Simulation summary

| compound | space group | case | theory | result | experiment |
|---|---|---|---|---|---|
| ScNb3 | P2/m, No. 10 | -3% [100] uniaxial strain | PBEsol | volume per atom 18.2 Å3/atom | - |
| Ba8Sb4OH2 | I4/mmm, No. 139 | - | MACE-MPA-0 (machine-learned potential) | volume per atom 35.1 Å3/atom | - |
| ordered In0.25Ga0.75Te0.125Se0.875 | P3m1, No. 156 | +1.8% [1-100]/[0001] shear strain | PBE+D3(BJ) | mean distance to the closest neighbouring atom 2.528 Å; shortest In nearest-neighbour distance 2.621 Å; maximum distance from In to its first-shell neighbors 2.628 Å | - |
| ordered Sn0.1Ge0.1Si0.8C | R3m, No. 160 | - | GFN1-xTB (tight binding) | hole eff. mass (directional harmonic avg.) 1.283 m_e | - |
| MgZnTe2 | P3m1 | - | PBEsol | frequency of the lowest Γ-point optical mode (negative values denote imaginary frequencies) 36.62 1/cm | - |
| Li3Co2CuO6 | C2/m, No. 12 | - | PBEsol | volume per atom 8.2 Å3/atom | - |
| δ-niobium dihydride | - | - | PBEsol | second-order elastic constant C44 91.86 GPa; Voigt-Reuss-Hill Poisson ratio ν_VRH 0.311; longitudinal acoustic velocity (polycrystalline average) 6.667 km s⁻¹; S-wave velocity of the polycrystalline material 3.495 km s⁻¹; Debye temperature (elastic) 590.2 K | - |
| ZrNCl | - | sheet, -0.75% uniaxial strain in its plane, at right angles to a shortest lattice vector | r2SCAN | frequency of the lowest Γ-point optical mode (negative values denote imaginary frequencies) 119.4 1/cm | - |
| ordered Sn0.25Si0.75O2 | C2, No. 5 | - | PBE | enthalpy of formation -2.43 eV/atom | - |
| α-aluminium oxide | R-3c, No. 167 | pressurized to 9 GPa | PET-OMat-S (machine-learned potential) | volume per atom 8.4 Å3/atom | Al2O3 (R-3c) at ambient pressure: volume = 8.47 Å³/atom (diffraction) |
| SrAl2B2Se7 | R32, No. 155 | - | HSE06 | theoretical smallest direct gap 2.867 eV | - |
| TaSiC2 | P63mc | - | WC | DOS near E_F (about ±0.2 eV) 0.348 states/eV per atom | - |
| AgZn2OH3 | P4/mmm, No. 123 | - | PBEsol | theoretical density 5.574 g cm⁻³; mean distance to the closest neighbouring atom 1.979 Å; a-axis lattice constant 3.957 Å; unit-cell parameter c 4.901 Å; ⟨d_NN⟩ (Zn site, 4-fold coordination) 1.979 Å | - |
| In3Sb | Pm-3m | - | LDA | enthalpy of formation 0.04 eV/atom | - |
| rocksalt silver monochloride | - | - | GW (G0W0@PBE) | theoretical energy band gap 2.13 eV | band gap = 3.25 eV (0 K, indirect) |
| Zn4SSe3 | P-6m2 | - | PET-OMat-S (machine-learned potential) | volume per atom 24.1 Å3/atom | - |